Na2TeO4 in Pbcn, orthorhombic by r2SCAN+rVV10 → theoretical smallest direct band-gap energy E_g,dir 2.79 eV
BeMg3Se4 in I-42m, tetragonal by HSE06+D3 → theoretical smallest direct band-gap energy E_g,dir 3.91 eV, theoretical band gap with SOC 3.77 eV, mass density 3.63 g cm⁻³, energy relative to the most stable decomposition products 101 meV per atom
CdAg2SiS4 in I-42m, tetragonal by HSE06 → theoretical smallest direct band-gap energy E_g,dir 2.25 eV, theoretical band gap with SOC 2.10 eV; vs observed: CdAg2SiS4 (Pmn21): band gap = 2.56 eV (powder, diffuse reflectance)
InBa2NaO4 in P4/mmm, tetragonal by HSE06 → theoretical smallest direct band-gap energy E_g,dir 2.09 eV